{"formula": "monoclinic Ge1 Pt1 Ru1 Si1", "sg": "P2_1", "case": "-1.5% biaxial strain parallel to (010)", "xc": "PBE", "lattice constant a [Å]": 4.792, "lattice constant b [Å]": 4.925, "lattice constant c [Å]": 4.818, "density [g/cm³]": 11.59, "mean distance to the nearest neighbour [Å]": 2.516, "shortest distance from Ge to its first shell of neighbours [Å]": 2.534}
{"formula": "chalcopyrite ZnSnAs2", "sg": "I-42d", "case": "at 3 GPa", "xc": "PBE", "change in volume [%]": -4.879}
{"formula": "monoclinic Cd4 S1 Se1 Te2", "sg": "Pm", "case": "at p = 1 GPa", "xc": "PBEsol", "longest distance from S to its first shell of neighbours [Å]": 2.580, "change in volume [%]": -2.009}
{"formula": "rhombohedral Cs2 Ga2 O3 S1", "sg": "R-3m", "xc": "LDA", "computed band gap [eV]": 2.19}
{"formula": "trigonal Au1 Cu9 Ga2", "sg": "P3m1", "case": "(0001) plane strained biaxially by +1.6%, remaining dimensions unchanged", "xc": "PBE", "mean in-plane stress, positive in tension [GPa]": 3.828}
{"formula": "zinc-blende GaAs", "sg": "F-43m", "case": "-1.6% biaxial strain in the (001) plane", "xc": "HSE06@PBE", "computed band gap [eV]": 0.96, "expt.": "unstrained GaAs (cubic, F-43m): band gap 1.35 eV"}
{"formula": "trigonal Nb2 S7 Se1 W2", "sg": "P3m1", "xc": "MS2", "remark": "doubtful: it includes the strain energy of another functional's geometry", "formation energy [eV/atom]": -0.92}
{"formula": "rhombohedral Al2 Ga1 O6 Sc1", "sg": "R3", "xc": "r2SCAN", "remark": "doubtful", "hole mass (harmonic mean over directions) [m_e]": 4.454}
{"formula": "tetragonal ordered In0.5Ga0.5Bi", "sg": "P-4m2", "xc": "vdW-DF-cx", "mean Fermi velocity [10⁵ m/s]": 6.377}
{"formula": "hexagonal HfSe2 (hafnium diselenide)", "sg": "P6_3/mmc", "xc": "LDA+SOC", "remark": "doubtful: it includes the strain energy of another functional's geometry", "energy relative to the octahedral (1T) structure [meV/atom]": 168.2}
{"formula": "trigonal Mg1 Pb2 S2 Se1", "sg": "P-3m1", "case": "(0001) plane strained biaxially by +3%, remaining dimensions unchanged", "xc": "GW (G0W0@LDA)", "computed band gap [eV]": 1.25}
{"formula": "rhombohedral HfC (hafnium monocarbide)", "sg": "R3m", "xc": "MACE-MPA-0 (machine-learned potential)", "volume [Å³/atom]": 15.8}
{"formula": "rhombohedral In1 O6 Sc3", "sg": "R-3", "xc": "PBE", "shear modulus (Hill average) [GPa]": 73.27, "Young's modulus (Hill average) [GPa]": 191.9, "elastic constant C11 [GPa]": 289.3, "elastic constant C12 [GPa]": 143.5, "elastic constant C13 [GPa]": 107.2}
{"formula": "GaAlAsSb", "sg": "C2/m", "xc": "r2SCAN", "density of states within about 0.2 eV of the Fermi level [states/eV per atom]": 0.320, "mean Fermi velocity [10⁵ m/s]": 11.57}
{"formula": "W", "sg": "Im-3m", "xc": "CHGNet 0.3.0 (machine-learned potential)", "shear modulus (Hill average) [GPa]": 53.62, "Young's modulus (Hill average) [GPa]": 150.7, "elastic constant C11 [GPa]": 321.5, "elastic constant C12 [GPa]": 235.9, "elastic constant C44 [GPa]": 62.34, "Poisson's ratio (Hill average)": 0.405, "expt.": "shear modulus 161 GPa (bcc), Young's modulus 387 GPa (bcc alpha-W, surface Brillouin spectroscopy), C11 501 GPa (cubic, single crystal, 293 K), C12 204.4 GPa (single crystal, 300 K), C44 160.7 GPa (single crystal, 298 K), Poisson's ratio 0.278 (isotropic-solid value)"}
{"formula": "rhombohedral Hg1 S1 Se1 Zn1", "sg": "R3m", "xc": "PBEsol", "density [g/cm³]": 6.585, "mean distance to the nearest neighbour [Å]": 2.402, "lattice constant a [Å]": 4.066, "lattice constant c [Å]": 19.92, "mean distance from the Hg site to its 4 nearest neighbours [Å]": 2.554}
{"formula": "orthorhombic Al1 La1 Ru1", "sg": "Imma", "xc": "PBE", "lattice constant a [Å]": 5.877, "lattice constant b [Å]": 5.910, "lattice constant c [Å]": 6.977, "density [g/cm³]": 7.317, "mean distance to the nearest neighbour [Å]": 2.748, "shortest distance from La to its first shell of neighbours [Å]": 2.809}
{"formula": "hexagonal Al1 Co6 Ta1", "sg": "P-6m2", "xc": "MACE-MPA-0 (machine-learned potential)", "elastic constant C44 [GPa]": 58.65, "Poisson's ratio (Hill average)": 0.351, "longitudinal speed of sound in a polycrystal [km/s]": 5.372, "transverse speed of sound in a polycrystal [km/s]": 2.575, "elastic Debye temperature [K]": 378.1}
{"formula": "Fe3SO6", "sg": "R3", "xc": "rSCAN", "remark": "doubtful: the smearing may have much effect on the result", "magnetic moment [μB/atom]": 0.39}
{"formula": "monoclinic ordered Hf0.6Ti0.4N", "sg": "C2/m", "case": "+1.5% biaxial strain parallel to (100)", "xc": "PET-OMAD-S (machine-learned potential)", "volume [Å³/atom]": 10.8}
{"formula": "cubic LiAl (lithium aluminide)", "sg": "Fd-3m", "case": "at the lattice parameters of LiGa", "xc": "PBEsol", "remark": "doubtful", "mean distance to the nearest neighbour [Å]": 2.664, "mean distance from the Al site to its 8 nearest neighbours [Å]": 2.664}
{"formula": "double perovskite Cs2AgAsCl6", "sg": "Fm-3m", "xc": "PBE", "volume [Å³/atom]": 29.5}
{"formula": "orthorhombic Ta1 Ti1 W2", "sg": "Pmmm", "xc": "PBEsol", "volume [Å³/atom]": 16.1}
{"formula": "Ag3Zn3Sn2", "sg": "Pm", "case": "+1% biaxial strain in the (010) plane, other dimensions held", "xc": "r2SCAN+rVV10", "density of states within about 0.2 eV of the Fermi level [states/eV per atom]": 0.286}
{"formula": "hexagonal Ir1 Pd3", "sg": "P-6m2", "case": "at p = 4 GPa", "xc": "LDA", "computed band gap [eV]": 0.00}
{"formula": "monoclinic ordered AlW0.5Mo0.5", "sg": "C2/m", "xc": "r2SCAN", "lattice constant a [Å]": 5.434, "lattice constant b [Å]": 8.537, "lattice constant c [Å]": 2.717, "density [g/cm³]": 9.144, "mean distance to the nearest neighbour [Å]": 2.690, "β of the conventional cell [°]": 105.9}
{"formula": "Ta4GeC3", "sg": "P-43m", "xc": "LDA", "lowest optical phonon at the zone centre (negative if imaginary) [cm⁻¹]": 96.38}
{"formula": "monoclinic Ge3 Se2 Sn1 Te2", "sg": "Pm", "xc": "r2SCAN+rVV10", "remark": "doubtful: it includes the strain energy of another functional's geometry", "formation energy [eV/atom]": -0.16}
{"formula": "cubic ordered Si0.5Sn0.5", "sg": "Fm-3m", "xc": "PBEsol", "density of states at the Fermi level [states/eV per atom]": 0.544, "mean Fermi velocity [10⁵ m/s]": 12.83}
{"formula": "tetragonal CeOCl (cerium oxychloride)", "sg": "P4/nmm", "xc": "PBE", "magnetic moment [μB/atom]": 0.33}
{"formula": "cubic ordered Ca0.75Sr0.25", "sg": "Pm-3m", "xc": "r2SCAN", "density [g/cm³]": 1.856, "mean distance to the nearest neighbour [Å]": 4.036, "lattice constant a [Å]": 5.708, "mean distance from the Ca site to its 12 nearest neighbours [Å]": 4.036}
{"formula": "cubic Laves phase YCo2", "sg": "Fd-3m", "xc": "PBEsol", "volume [Å³/atom]": 14.6, "expt.": "volume 15.65 Å³/atom (diffraction)"}